Relaxed structures from a DFT study of Co on Ga's site in Ga2O3 (R-3c)

They can include metastable forms and reference structures, such as a clean host or a free molecule. Learned potentials proposed many of the starting structures, and made any amorphous part.

A periodic cell (CoGa31O48, charge +4, net moment 2 μB), relaxed in DD-RSH-CAM with forces of up to 0.18 eV/Å left:
80
Lattice="-4.9855 -8.6352 0 -9.971 0 0 -4.9855 -2.8784 -8.9624" pbc="T T T"
Ga -14.908 -8.608 -8.682
Ga -10.072 -8.534 -8.729
Ga -7.441 -4.316 -8.681
Ga -12.299 -4.25 -8.741
O -13.951 -10.068 -7.866
O -16.691 -8.729 -7.936
O -9.218 -7.049 -7.879
O -9.169 -4.451 -7.859
O -11.626 -2.645 -7.933
O -11.752 -8.736 -7.835
O -14.207 -6.971 -7.847
O -11.473 -5.713 -7.848
O -6.398 -5.706 -7.816
O -9.266 -10.043 -7.681
O -6.683 -2.771 -7.738
O -13.824 -3.985 -7.255
Ga -7.502 -7.18 -7.045
Ga -12.462 -7.147 -7.024
Ga -9.911 -2.912 -7.031
Co -5.203 -2.806 -6.729
Ga -17.246 -10.012 -6.592
Ga -12.569 -10.007 -6.43
Ga -9.978 -5.779 -6.438
Ga -15.003 -5.86 -6.339
O -13.415 -3.223 -6.139
O -8.313 -8.682 -5.795
O -15.687 -10.222 -5.618
O -13.271 -8.495 -5.584
O -16.002 -7.259 -5.586
O -10.963 -7.216 -5.614
O -13.258 -5.927 -5.583
O -8.234 -5.935 -5.617
O -10.736 -4.214 -5.623
O -5.758 -4.145 -5.564
O -8.474 -2.877 -5.608
O -10.814 -10.263 -5.513
Ga -9.939 -8.623 -4.799
Ga -7.585 -4.334 -4.761
Ga -14.977 -8.666 -4.72
Ga -12.388 -4.477 -4.709
Ga -12.483 -7.27 -4.197
Ga -7.437 -7.164 -4.15
Ga -9.997 -2.883 -4.203
Ga -5.124 -2.911 -3.877
O -11.471 -8.669 -3.371
O -6.518 -8.649 -3.359
O -9.177 -7.371 -3.416
O -6.711 -5.588 -3.389
O -9.022 -4.32 -3.365
O -4.018 -4.327 -3.399
O -11.753 -3.033 -3.435
O -4.211 -1.36 -3.413
O -14.215 -7.348 -3.329
O -11.733 -5.688 -3.349
O -6.841 -3.004 -3.286
O -9.255 -1.317 -3.329
Ga -9.96 -5.786 -2.585
Ga -2.479 -1.463 -2.553
Ga -5.001 -5.786 -2.545
Ga -7.533 -1.39 -2.537
Ga -9.915 -8.655 -1.975
Ga -14.974 -8.624 -1.916
Ga -12.488 -4.331 -1.947
Ga -7.5 -4.269 -1.906
O -10.629 -7.065 -1.2
O -10.756 -4.497 -1.162
O -5.735 -4.407 -1.151
O -5.926 -1.437 -1.155
O -8.189 -8.767 -1.113
O -5.758 -7.052 -1.091
O -13.467 -5.769 -1.108
O -8.461 -5.711 -1.129
O -3.213 -2.751 -1.147
O -10.91 -1.443 -1.064
O -13.223 -8.718 -1.047
O -8.264 -2.671 -1.02
Ga -12.327 -7.14 -0.499
Ga -10.03 -2.983 -0.407
Ga -7.506 -7.15 -0.333
Ga -4.932 -2.855 -0.289

A periodic cell (CoGa31O48, charge +4, net moment 6 μB), relaxed in DD-RSH-CAM with forces of up to 0.14 eV/Å left:
80
Lattice="-4.9855 -8.6352 0 -9.971 0 0 -4.9855 -2.8784 -8.9624" pbc="T T T"
Ga -7.497 -4.449 -8.806
Ga -14.93 -8.596 -8.675
Ga -10.087 -8.533 -8.701
Ga -12.314 -4.223 -8.697
O -13.929 -10.057 -7.872
O -16.678 -8.728 -7.909
O -9.22 -7.046 -7.869
O -9.161 -4.463 -7.89
O -6.678 -2.879 -7.887
O -11.577 -2.635 -7.926
O -9.163 -10.016 -7.8
O -11.781 -8.729 -7.836
O -14.217 -6.953 -7.831
O -11.465 -5.702 -7.843
O -6.413 -5.714 -7.815
O -13.73 -3.929 -7.187
Ga -7.496 -7.192 -7.024
Ga -12.468 -7.108 -7.02
Ga -9.874 -2.923 -7.047
Co -5.182 -2.754 -6.74
Ga -17.213 -10.037 -6.552
Ga -12.598 -9.89 -6.389
Ga -9.957 -5.789 -6.429
Ga -15.014 -5.831 -6.285
O -13.281 -3.182 -6.032
O -8.288 -8.676 -5.789
O -8.384 -2.869 -5.695
O -15.635 -10.221 -5.598
O -10.837 -10.147 -5.624
O -16.001 -7.249 -5.562
O -10.966 -7.208 -5.618
O -13.245 -5.916 -5.571
O -8.223 -5.936 -5.607
O -10.672 -4.204 -5.629
O -13.304 -8.436 -5.549
O -5.744 -4.181 -5.487
Ga -9.95 -8.633 -4.815
Ga -7.544 -4.335 -4.771
Ga -14.991 -8.647 -4.689
Ga -12.362 -4.445 -4.75
Ga -12.485 -7.246 -4.174
Ga -9.985 -2.88 -4.199
Ga -7.453 -7.163 -4.144
Ga -5.106 -3.006 -3.895
O -4.244 -1.405 -3.489
O -6.528 -8.657 -3.361
O -9.195 -7.378 -3.422
O -11.717 -5.669 -3.367
O -3.996 -4.372 -3.359
O -9.008 -4.314 -3.386
O -11.753 -3.026 -3.448
O -11.493 -8.655 -3.342
O -14.227 -7.359 -3.291
O -6.727 -5.619 -3.324
O -6.826 -3.003 -3.295
O -9.245 -1.326 -3.318
Ga -9.968 -5.782 -2.589
Ga -2.531 -1.461 -2.629
Ga -5.002 -5.803 -2.513
Ga -7.525 -1.403 -2.51
Ga -9.972 -8.642 -1.99
Ga -12.493 -4.353 -1.972
Ga -14.977 -8.652 -1.901
Ga -7.506 -4.271 -1.924
O -8.235 -8.785 -1.173
O -10.658 -7.053 -1.19
O -10.768 -4.486 -1.164
O -3.257 -2.77 -1.187
O -5.951 -1.437 -1.157
O -13.482 -5.773 -1.114
O -8.5 -5.694 -1.141
O -5.758 -4.428 -1.13
O -10.918 -1.463 -1.063
O -13.241 -8.726 -1.004
O -5.796 -7.116 -1.02
O -8.262 -2.681 -1.017
Ga -7.588 -7.15 -0.391
Ga -12.356 -7.13 -0.45
Ga -10.019 -2.989 -0.39
Ga -4.987 -2.865 -0.289

A periodic cell (CoGa31O48, charge +3, net moment 3 μB), relaxed in DD-RSH-CAM with forces of up to 0.10 eV/Å left:
80
Lattice="-4.9855 -8.6352 0 -9.971 0 0 -4.9855 -2.8784 -8.9624" pbc="T T T"
Ga -14.954 -8.636 -8.66
Ga -10.059 -8.575 -8.747
Ga -7.486 -4.427 -8.747
Ga -12.361 -4.272 -8.746
O -13.923 -10.076 -7.868
O -16.714 -8.805 -7.867
O -9.239 -7.085 -7.87
O -14.223 -7.022 -7.866
O -6.464 -5.788 -7.852
O -11.483 -5.727 -7.872
O -9.184 -4.46 -7.87
O -11.695 -2.707 -7.85
O -11.746 -8.774 -7.85
O -9.216 -10.113 -7.694
O -14.113 -4.231 -7.69
O -6.573 -2.93 -7.695
Ga -7.517 -7.231 -7.033
Ga -12.47 -7.144 -7.032
Ga -9.917 -2.898 -7.032
Co -4.983 -2.88 -6.704
Ga -17.335 -10.105 -6.385
Ga -12.492 -9.965 -6.385
Ga -15.033 -5.841 -6.385
Ga -9.968 -5.759 -6.433
O -8.258 -8.573 -5.671
O -13.258 -5.837 -5.668
O -8.387 -2.871 -5.672
O -15.64 -10.215 -5.593
O -10.748 -10.226 -5.578
O -13.247 -8.445 -5.593
O -15.975 -7.253 -5.593
O -10.967 -7.192 -5.623
O -8.226 -5.908 -5.624
O -10.712 -4.179 -5.623
O -5.709 -4.199 -5.579
O -13.45 -2.85 -5.578
Ga -9.964 -8.62 -4.787
Ga -12.449 -4.331 -4.786
Ga -7.492 -4.324 -4.787
Ga -14.954 -8.637 -4.73
Ga -12.463 -7.202 -4.196
Ga -7.469 -7.195 -4.196
Ga -9.974 -2.875 -4.195
Ga -4.983 -2.879 -4.06
O -11.48 -8.633 -3.376
O -9.196 -7.335 -3.388
O -11.723 -5.635 -3.385
O -6.724 -5.627 -3.377
O -8.987 -4.299 -3.387
O -11.702 -3.01 -3.375
O -6.492 -8.642 -3.344
O -14.204 -7.324 -3.342
O -3.997 -4.334 -3.349
O -6.736 -3.006 -3.349
O -9.209 -1.304 -3.344
O -4.216 -1.297 -3.349
Ga -9.969 -5.758 -2.589
Ga -5.003 -5.766 -2.569
Ga -2.472 -1.453 -2.568
Ga -7.474 -1.419 -2.568
Ga -9.926 -8.653 -1.973
Ga -12.497 -4.35 -1.972
Ga -7.484 -4.274 -1.973
Ga -14.955 -8.636 -1.923
O -10.647 -7.08 -1.155
O -8.488 -5.686 -1.154
O -10.772 -4.514 -1.155
O -5.752 -4.444 -1.152
O -3.247 -2.767 -1.15
O -5.953 -1.434 -1.151
O -8.187 -8.773 -1.088
O -13.471 -5.797 -1.086
O -8.251 -2.707 -1.087
O -13.229 -8.71 -1.044
O -5.786 -7.108 -1.046
O -10.897 -1.46 -1.048
Ga -12.335 -7.162 -0.396
Ga -7.572 -7.107 -0.396
Ga -10.003 -3.007 -0.397
Ga -4.984 -2.881 -0.304

A periodic cell (CoGa31O48, charge +3, net moment 7 μB), relaxed in DD-RSH-CAM with forces of up to 0.18 eV/Å left:
80
Lattice="-4.9855 -8.6352 0 -9.971 0 0 -4.9855 -2.8784 -8.9624" pbc="T T T"
Ga -14.954 -8.635 -8.669
Ga -10.08 -8.558 -8.741
Ga -7.49 -4.455 -8.741
Ga -12.335 -4.262 -8.741
O -13.932 -10.069 -7.863
O -16.706 -8.801 -7.862
O -9.245 -7.078 -7.865
O -14.223 -7.031 -7.861
O -11.473 -5.725 -7.866
O -9.188 -4.469 -7.865
O -9.186 -10.062 -7.802
O -11.764 -8.757 -7.831
O -6.469 -5.813 -7.832
O -14.086 -4.281 -7.812
O -6.636 -2.927 -7.803
O -11.671 -2.698 -7.832
Ga -7.533 -7.245 -7.034
Ga -12.473 -7.124 -7.033
Ga -9.899 -2.904 -7.033
Co -4.984 -2.883 -6.728
Ga -17.285 -10.105 -6.372
Ga -12.517 -9.92 -6.372
Ga -15.061 -5.889 -6.371
Ga -9.969 -5.758 -6.427
O -8.272 -8.595 -5.701
O -13.272 -5.814 -5.699
O -8.362 -2.871 -5.702
O -15.613 -10.214 -5.569
O -10.773 -10.193 -5.582
O -13.262 -8.422 -5.568
O -15.989 -7.281 -5.567
O -10.977 -7.185 -5.615
O -8.228 -5.92 -5.616
O -10.702 -4.173 -5.616
O -5.726 -4.242 -5.585
O -13.407 -2.844 -5.58
Ga -9.971 -8.615 -4.792
Ga -12.442 -4.328 -4.791
Ga -7.493 -4.332 -4.792
Ga -14.954 -8.638 -4.69
Ga -12.461 -7.204 -4.182
Ga -7.47 -7.192 -4.181
Ga -9.976 -2.877 -4.181
Ga -4.981 -2.878 -4.045
O -11.487 -8.637 -3.359
O -9.203 -7.337 -3.4
O -11.721 -5.628 -3.398
O -6.717 -5.632 -3.359
O -8.981 -4.305 -3.401
O -3.998 -4.323 -3.357
O -11.701 -3.002 -3.358
O -6.725 -3.01 -3.357
O -4.224 -1.303 -3.356
O -6.497 -8.643 -3.329
O -14.202 -7.319 -3.328
O -9.207 -1.308 -3.329
Ga -9.968 -5.758 -2.579
Ga -4.988 -5.756 -2.566
Ga -7.473 -1.437 -2.566
Ga -2.487 -1.444 -2.564
Ga -9.939 -8.645 -1.977
Ga -12.483 -4.341 -1.976
Ga -7.484 -4.289 -1.977
Ga -14.955 -8.636 -1.899
O -10.667 -7.073 -1.157
O -8.483 -5.706 -1.156
O -10.755 -4.498 -1.157
O -8.207 -8.78 -1.11
O -13.466 -5.776 -1.109
O -5.751 -4.443 -1.148
O -3.248 -2.768 -1.146
O -8.235 -2.723 -1.111
O -5.95 -1.435 -1.147
O -13.235 -8.708 -1.023
O -5.784 -7.115 -1.022
O -10.891 -1.454 -1.024
Ga -12.36 -7.144 -0.377
Ga -7.574 -7.139 -0.376
Ga -9.973 -2.991 -0.376
Ga -4.983 -2.881 -0.294

A periodic cell (CoGa31O48, charge +2, net moment 2 μB), relaxed in DD-RSH-CAM with forces of up to 0.13 eV/Å left:
80
Lattice="-4.9855 -8.6352 0 -9.971 0 0 -4.9855 -2.8784 -8.9624" pbc="T T T"
Ga -7.516 -4.43 -8.77
Ga -14.979 -8.619 -8.677
Ga -12.455 -4.294 -8.665
Ga -9.979 -8.679 -8.647
O -13.928 -10.071 -7.878
O -16.709 -8.764 -7.861
O -14.196 -7.037 -7.859
O -11.481 -5.752 -7.852
O -6.479 -5.765 -7.862
O -9.195 -4.457 -7.862
O -11.683 -2.728 -7.86
O -9.017 -10.145 -7.751
O -11.725 -8.811 -7.832
O -9.226 -7.089 -7.848
O -14.159 -4.354 -7.727
O -6.549 -2.927 -7.726
Ga -12.452 -7.173 -7.017
Ga -7.487 -7.187 -7.019
Ga -9.941 -2.884 -7.046
Co -4.896 -2.894 -6.801
Ga -17.399 -10.039 -6.467
Ga -12.482 -9.982 -6.398
Ga -14.947 -5.779 -6.437
Ga -9.962 -5.76 -6.438
O -8.395 -2.865 -5.681
O -15.684 -10.2 -5.619
O -10.697 -10.236 -5.616
O -13.237 -8.471 -5.591
O -8.217 -8.504 -5.606
O -15.934 -7.189 -5.608
O -10.946 -7.203 -5.614
O -13.215 -5.885 -5.599
O -8.221 -5.876 -5.618
O -10.715 -4.182 -5.622
O -5.693 -4.16 -5.605
O -13.447 -2.848 -5.606
Ga -14.971 -8.624 -4.755
Ga -9.941 -8.611 -4.773
Ga -12.432 -4.36 -4.767
Ga -7.5 -4.308 -4.78
Ga -12.472 -7.206 -4.183
Ga -7.471 -7.183 -4.204
Ga -9.986 -2.862 -4.21
Ga -4.997 -2.878 -4.056
O -11.474 -8.646 -3.386
O -6.496 -8.626 -3.359
O -9.201 -7.323 -3.362
O -11.72 -5.634 -3.361
O -6.721 -5.611 -3.379
O -8.996 -4.291 -3.393
O -4.008 -4.327 -3.351
O -11.73 -3.008 -3.409
O -6.741 -2.994 -3.354
O -9.22 -1.309 -3.368
O -4.218 -1.303 -3.358
O -14.212 -7.322 -3.333
Ga -9.974 -5.749 -2.567
Ga -2.473 -1.442 -2.582
Ga -5.005 -5.761 -2.527
Ga -7.493 -1.409 -2.524
Ga -7.486 -4.272 -1.964
Ga -14.963 -8.64 -1.938
Ga -9.962 -8.648 -1.948
Ga -12.49 -4.352 -1.948
O -8.496 -5.693 -1.16
O -13.225 -8.765 -1.115
O -8.212 -8.764 -1.091
O -10.706 -7.073 -1.134
O -13.474 -5.8 -1.09
O -10.757 -4.465 -1.14
O -5.763 -4.476 -1.127
O -3.276 -2.775 -1.149
O -8.258 -2.726 -1.093
O -10.958 -1.46 -1.122
O -5.97 -1.446 -1.131
O -5.786 -7.123 -1.042
Ga -7.572 -7.106 -0.4
Ga -12.425 -7.216 -0.332
Ga -9.996 -2.919 -0.335
Ga -5.022 -2.909 -0.293

A periodic cell (CoGa31O48, charge +2, net moment 4 μB), relaxed in DD-RSH-CAM with forces of up to 0.21 eV/Å left:
80
Lattice="-4.9855 -8.6352 0 -9.971 0 0 -4.9855 -2.8784 -8.9624" pbc="T T T"
Ga -7.518 -4.449 -8.762
Ga -14.958 -8.601 -8.668
Ga -10.064 -8.562 -8.743
Ga -12.467 -4.29 -8.67
O -13.945 -10.065 -7.871
O -16.705 -8.797 -7.862
O -9.242 -7.072 -7.858
O -11.49 -5.734 -7.854
O -9.21 -4.455 -7.869
O -9.181 -10.05 -7.756
O -11.751 -8.769 -7.834
O -14.204 -7.052 -7.833
O -6.501 -5.794 -7.845
O -14.199 -4.424 -7.808
O -6.669 -2.917 -7.824
O -11.719 -2.704 -7.839
Ga -12.459 -7.154 -7.009
Ga -7.507 -7.224 -7.035
Ga -9.924 -2.888 -7.037
Co -4.941 -3.015 -6.848
Ga -17.327 -10.104 -6.373
Ga -12.473 -9.959 -6.377
Ga -14.966 -5.828 -6.405
Ga -9.962 -5.761 -6.432
O -8.243 -8.568 -5.665
O -8.361 -2.877 -5.703
O -15.627 -10.213 -5.584
O -10.716 -10.229 -5.633
O -13.234 -8.462 -5.572
O -15.951 -7.237 -5.596
O -10.949 -7.201 -5.613
O -13.215 -5.882 -5.593
O -8.227 -5.91 -5.613
O -10.694 -4.176 -5.615
O -13.398 -2.867 -5.575
O -5.718 -4.25 -5.538
Ga -9.96 -8.635 -4.791
Ga -12.431 -4.326 -4.775
Ga -7.477 -4.329 -4.788
Ga -14.947 -8.624 -4.725
Ga -12.458 -7.188 -4.181
Ga -7.469 -7.192 -4.202
Ga -9.968 -2.865 -4.18
Ga -4.971 -2.892 -4.114
O -11.481 -8.636 -3.369
O -6.492 -8.632 -3.357
O -9.198 -7.328 -3.391
O -11.701 -5.623 -3.36
O -6.725 -5.632 -3.354
O -8.978 -4.298 -3.398
O -11.695 -3.008 -3.364
O -6.717 -2.999 -3.36
O -4.221 -1.308 -3.371
O -14.203 -7.317 -3.325
O -3.984 -4.324 -3.341
O -9.201 -1.302 -3.341
Ga -9.954 -5.749 -2.564
Ga -4.99 -5.745 -2.575
Ga -2.475 -1.441 -2.573
Ga -7.472 -1.43 -2.534
Ga -9.949 -8.65 -1.985
Ga -7.488 -4.276 -1.978
Ga -14.962 -8.626 -1.916
Ga -12.466 -4.33 -1.947
O -10.659 -7.066 -1.156
O -8.48 -5.697 -1.158
O -8.228 -8.773 -1.12
O -13.463 -5.783 -1.094
O -10.735 -4.451 -1.119
O -5.757 -4.442 -1.141
O -3.283 -2.765 -1.148
O -8.243 -2.718 -1.116
O -10.957 -1.445 -1.108
O -5.984 -1.414 -1.127
O -13.241 -8.702 -1.042
O -5.797 -7.113 -1.028
Ga -12.34 -7.157 -0.379
Ga -7.586 -7.138 -0.376
Ga -9.972 -2.885 -0.296
Ga -5.023 -2.86 -0.296

A periodic cell (CoGa31O48, charge +1, net moment 1 μB), relaxed in DD-RSH-CAM:
80
Lattice="-4.9855 -8.6352 0 -9.971 0 0 -4.9855 -2.8784 -8.9624" pbc="T T T"
Ga -9.979 -8.651 -8.663
Ga -14.955 -8.636 -8.679
Ga -12.468 -4.303 -8.664
Ga -7.458 -4.32 -8.664
O -13.953 -10.085 -7.858
O -16.708 -8.774 -7.858
O -11.716 -8.769 -7.851
O -14.2 -7.044 -7.859
O -6.485 -5.765 -7.852
O -11.705 -2.736 -7.851
O -9.048 -10.126 -7.782
O -9.22 -7.077 -7.846
O -11.487 -5.748 -7.848
O -14.209 -4.371 -7.779
O -9.199 -4.446 -7.845
O -6.645 -2.778 -7.781
Ga -12.457 -7.191 -7.02
Ga -7.483 -7.196 -7.02
Ga -9.965 -2.886 -7.02
Co -4.983 -2.88 -6.874
Ga -17.436 -10.069 -6.446
Ga -12.473 -10.07 -6.446
Ga -14.954 -5.773 -6.446
Ga -9.968 -5.759 -6.436
O -15.711 -10.206 -5.612
O -10.712 -10.233 -5.625
O -13.219 -8.51 -5.611
O -8.228 -8.513 -5.61
O -15.934 -7.197 -5.61
O -10.946 -7.202 -5.608
O -13.222 -5.892 -5.61
O -8.228 -5.883 -5.609
O -10.733 -4.193 -5.61
O -5.721 -4.165 -5.626
O -13.475 -2.877 -5.624
O -8.456 -2.874 -5.61
Ga -14.954 -8.637 -4.772
Ga -9.946 -8.617 -4.772
Ga -12.456 -4.349 -4.771
Ga -7.504 -4.309 -4.771
Ga -12.463 -7.211 -4.195
Ga -7.464 -7.191 -4.195
Ga -9.98 -2.871 -4.196
Ga -4.983 -2.879 -4.107
O -11.468 -8.649 -3.387
O -6.494 -8.634 -3.361
O -14.196 -7.326 -3.36
O -9.199 -7.326 -3.362
O -11.714 -5.638 -3.361
O -6.716 -5.61 -3.387
O -8.993 -4.306 -3.362
O -4.006 -4.33 -3.363
O -11.721 -3.012 -3.386
O -6.727 -3 -3.362
O -9.215 -1.309 -3.361
O -4.215 -1.308 -3.362
Ga -9.969 -5.757 -2.55
Ga -4.995 -5.769 -2.53
Ga -7.48 -1.424 -2.531
Ga -2.474 -1.445 -2.531
Ga -14.954 -8.637 -1.946
Ga -9.951 -8.642 -1.943
Ga -12.475 -4.332 -1.943
Ga -7.48 -4.301 -1.943
O -13.213 -8.761 -1.121
O -8.209 -8.764 -1.098
O -10.708 -7.075 -1.131
O -5.749 -7.07 -1.122
O -13.452 -5.78 -1.097
O -8.462 -5.74 -1.131
O -10.737 -4.465 -1.132
O -5.744 -4.449 -1.13
O -3.246 -2.758 -1.13
O -8.247 -2.733 -1.099
O -10.946 -1.448 -1.121
O -5.96 -1.438 -1.129
Ga -12.432 -7.208 -0.322
Ga -7.483 -7.166 -0.324
Ga -9.993 -2.902 -0.324
Ga -4.983 -2.881 -0.295

A periodic cell (CoGa31O48, charge +1, net moment 5 μB), relaxed in DD-RSH-CAM with forces of up to 0.10 eV/Å left:
80
Lattice="-4.9855 -8.6352 0 -9.971 0 0 -4.9855 -2.8784 -8.9624" pbc="T T T"
Ga -14.954 -8.636 -8.668
Ga -9.984 -8.63 -8.684
Ga -12.447 -4.309 -8.685
Ga -7.474 -4.335 -8.685
O -13.953 -10.081 -7.848
O -9.047 -10.118 -7.804
O -16.705 -8.777 -7.848
O -11.712 -8.772 -7.845
O -9.218 -7.074 -7.848
O -14.203 -7.044 -7.848
O -6.483 -5.759 -7.846
O -11.485 -5.75 -7.849
O -14.203 -4.373 -7.802
O -9.201 -4.446 -7.847
O -6.652 -2.778 -7.805
O -11.71 -2.737 -7.845
Ga -12.457 -7.19 -7.017
Ga -7.484 -7.197 -7.018
Ga -9.965 -2.886 -7.018
Co -4.983 -2.881 -6.988
Ga -17.422 -10.07 -6.423
Ga -12.479 -10.056 -6.422
Ga -14.962 -5.784 -6.422
Ga -9.969 -5.758 -6.431
O -15.698 -10.208 -5.605
O -10.728 -10.223 -5.604
O -13.225 -8.498 -5.605
O -8.236 -8.517 -5.611
O -15.941 -7.208 -5.604
O -10.95 -7.2 -5.61
O -13.223 -5.884 -5.611
O -8.229 -5.889 -5.611
O -10.728 -4.19 -5.611
O -5.724 -4.186 -5.606
O -13.455 -2.868 -5.605
O -8.448 -2.878 -5.611
Ga -14.955 -8.637 -4.766
Ga -9.962 -8.627 -4.771
Ga -12.456 -4.33 -4.771
Ga -7.488 -4.318 -4.771
Ga -12.463 -7.201 -4.192
Ga -7.472 -7.197 -4.192
Ga -9.971 -2.876 -4.193
Ga -4.983 -2.878 -4.14
O -11.476 -8.64 -3.374
O -6.495 -8.638 -3.36
O -14.198 -7.324 -3.359
O -9.205 -7.327 -3.365
O -11.711 -5.63 -3.364
O -6.72 -5.621 -3.374
O -8.989 -4.312 -3.365
O -4.004 -4.323 -3.359
O -11.709 -3.01 -3.374
O -6.722 -3.004 -3.357
O -9.212 -1.308 -3.36
O -4.221 -1.308 -3.357
Ga -9.969 -5.758 -2.547
Ga -4.994 -5.764 -2.537
Ga -7.476 -1.429 -2.537
Ga -2.48 -1.447 -2.537
Ga -14.954 -8.637 -1.951
Ga -9.954 -8.642 -1.948
Ga -12.474 -4.33 -1.948
Ga -7.479 -4.304 -1.948
O -13.216 -8.761 -1.117
O -8.214 -8.765 -1.102
O -10.707 -7.075 -1.125
O -5.748 -7.073 -1.117
O -13.448 -5.776 -1.101
O -8.462 -5.74 -1.125
O -10.738 -4.466 -1.126
O -5.743 -4.449 -1.127
O -3.247 -2.757 -1.126
O -8.246 -2.739 -1.102
O -10.943 -1.445 -1.116
O -5.96 -1.439 -1.126
Ga -12.43 -7.203 -0.321
Ga -7.488 -7.168 -0.321
Ga -9.991 -2.906 -0.322
Ga -4.983 -2.881 -0.295

A periodic cell (CoGa31O48, net moment 4 μB), relaxed in DD-RSH-CAM:
80
Lattice="-4.9855 -8.6352 0 -9.971 0 0 -4.9855 -2.8784 -8.9624" pbc="T T T"
Ga -14.953 -8.632 -8.668
Ga -9.964 -8.638 -8.67
Ga -12.459 -4.314 -8.674
Ga -7.48 -4.31 -8.666
O -6.735 -2.737 -7.86
O -13.98 -10.071 -7.843
O -8.976 -10.061 -7.848
O -16.683 -8.756 -7.842
O -11.701 -8.76 -7.843
O -14.2 -7.056 -7.841
O -9.214 -7.063 -7.846
O -11.486 -5.755 -7.846
O -6.494 -5.75 -7.839
O -14.206 -4.42 -7.835
O -9.215 -4.446 -7.844
O -11.705 -2.75 -7.844
Ga -12.461 -7.198 -7.016
Ga -7.477 -7.194 -7.016
Ga -9.971 -2.879 -7.015
Co -4.966 -2.894 -6.979
Ga -17.446 -10.071 -6.435
Ga -12.464 -10.082 -6.445
Ga -14.961 -5.765 -6.421
Ga -9.97 -5.759 -6.433
O -15.709 -10.207 -5.604
O -10.712 -10.224 -5.625
O -13.217 -8.512 -5.608
O -8.234 -8.509 -5.603
O -15.939 -7.204 -5.602
O -10.949 -7.201 -5.605
O -13.219 -5.886 -5.606
O -8.235 -5.892 -5.604
O -10.725 -4.193 -5.604
O -5.748 -4.208 -5.586
O -13.426 -2.872 -5.59
O -8.457 -2.879 -5.603
Ga -14.953 -8.639 -4.777
Ga -9.968 -8.64 -4.777
Ga -12.456 -4.317 -4.772
Ga -7.479 -4.324 -4.772
Ga -12.461 -7.197 -4.193
Ga -7.478 -7.199 -4.189
Ga -9.968 -2.879 -4.191
Ga -4.981 -2.891 -4.172
O -11.481 -8.641 -3.372
O -6.495 -8.639 -3.366
O -14.196 -7.325 -3.368
O -9.216 -7.327 -3.365
O -11.704 -5.626 -3.367
O -6.723 -5.632 -3.356
O -8.986 -4.32 -3.363
O -4 -4.322 -3.359
O -11.699 -3.007 -3.357
O -6.718 -3.008 -3.359
O -9.211 -1.31 -3.364
O -4.232 -1.314 -3.365
Ga -9.969 -5.76 -2.535
Ga -4.984 -5.761 -2.531
Ga -7.477 -1.44 -2.533
Ga -2.491 -1.441 -2.532
Ga -14.953 -8.636 -1.955
Ga -9.971 -8.638 -1.949
Ga -12.461 -4.318 -1.947
Ga -7.476 -4.32 -1.944
O -13.217 -8.769 -1.126
O -8.237 -8.768 -1.129
O -10.732 -7.071 -1.123
O -5.734 -7.071 -1.126
O -13.439 -5.755 -1.125
O -8.456 -5.762 -1.117
O -10.723 -4.449 -1.119
O -5.738 -4.448 -1.123
O -8.237 -2.752 -1.117
O -3.248 -2.752 -1.121
O -10.949 -1.436 -1.121
O -5.965 -1.443 -1.123
Ga -12.466 -7.195 -0.29
Ga -7.47 -7.204 -0.292
Ga -9.976 -2.876 -0.295
Ga -4.982 -2.88 -0.295

A periodic cell (CoGa31O48, charge +3, atomic moments summing to 2.6 μB), relaxed in HSE06:
80
Lattice="-4.9855 -8.6352 0 -9.971 0 0 -4.9855 -2.8784 -8.9624" pbc="T T T"
Ga -14.953 -8.636 -8.658
Ga -10.041 -8.594 -8.72
Ga -7.477 -4.401 -8.72
Ga -12.387 -4.278 -8.718
O -13.926 -10.08 -7.867
O -16.717 -8.801 -7.868
O -9.235 -7.086 -7.863
O -14.218 -7.021 -7.867
O -6.465 -5.78 -7.851
O -11.486 -5.731 -7.864
O -9.184 -4.456 -7.863
O -11.737 -8.777 -7.85
O -11.701 -2.712 -7.848
O -9.201 -10.158 -7.692
O -14.16 -4.222 -7.684
O -6.542 -2.895 -7.691
Ga -12.466 -7.156 -7.042
Ga -7.509 -7.222 -7.043
Ga -9.929 -2.896 -7.043
Co -4.982 -2.88 -6.765
Ga -17.348 -10.097 -6.395
Ga -12.491 -9.978 -6.394
Ga -15.022 -5.834 -6.393
Ga -9.969 -5.758 -6.424
O -8.263 -8.568 -5.673
O -13.253 -5.837 -5.67
O -8.389 -2.876 -5.675
O -10.746 -10.251 -5.59
O -15.648 -10.213 -5.6
O -13.245 -8.453 -5.599
O -15.97 -7.249 -5.599
O -10.964 -7.199 -5.623
O -8.222 -5.902 -5.626
O -10.721 -4.178 -5.624
O -5.687 -4.184 -5.589
O -13.471 -2.837 -5.589
Ga -9.962 -8.625 -4.792
Ga -12.455 -4.331 -4.79
Ga -7.49 -4.32 -4.792
Ga -14.954 -8.637 -4.74
Ga -12.461 -7.206 -4.188
Ga -7.468 -7.191 -4.189
Ga -9.977 -2.876 -4.188
Ga -4.983 -2.879 -4.057
O -11.478 -8.645 -3.385
O -9.193 -7.335 -3.386
O -11.723 -5.638 -3.382
O -6.715 -5.619 -3.385
O -8.989 -4.298 -3.384
O -3.998 -4.333 -3.352
O -11.713 -3.007 -3.385
O -6.735 -3.006 -3.352
O -4.216 -1.299 -3.351
O -6.498 -8.64 -3.347
O -14.199 -7.322 -3.345
O -9.21 -1.31 -3.346
Ga -9.968 -5.759 -2.594
Ga -5 -5.767 -2.567
Ga -2.474 -1.451 -2.567
Ga -7.476 -1.422 -2.565
Ga -9.926 -8.653 -1.96
Ga -12.498 -4.35 -1.959
Ga -7.484 -4.272 -1.96
Ga -14.956 -8.635 -1.923
O -10.653 -7.082 -1.151
O -8.482 -5.689 -1.152
O -10.772 -4.508 -1.153
O -8.184 -8.77 -1.081
O -13.233 -8.719 -1.051
O -5.777 -7.105 -1.053
O -13.47 -5.8 -1.079
O -5.749 -4.448 -1.146
O -3.245 -2.763 -1.145
O -8.256 -2.705 -1.079
O -10.901 -1.452 -1.054
O -5.957 -1.433 -1.145
Ga -12.348 -7.173 -0.389
Ga -7.556 -7.111 -0.388
Ga -10.007 -2.993 -0.391
Ga -4.984 -2.88 -0.308
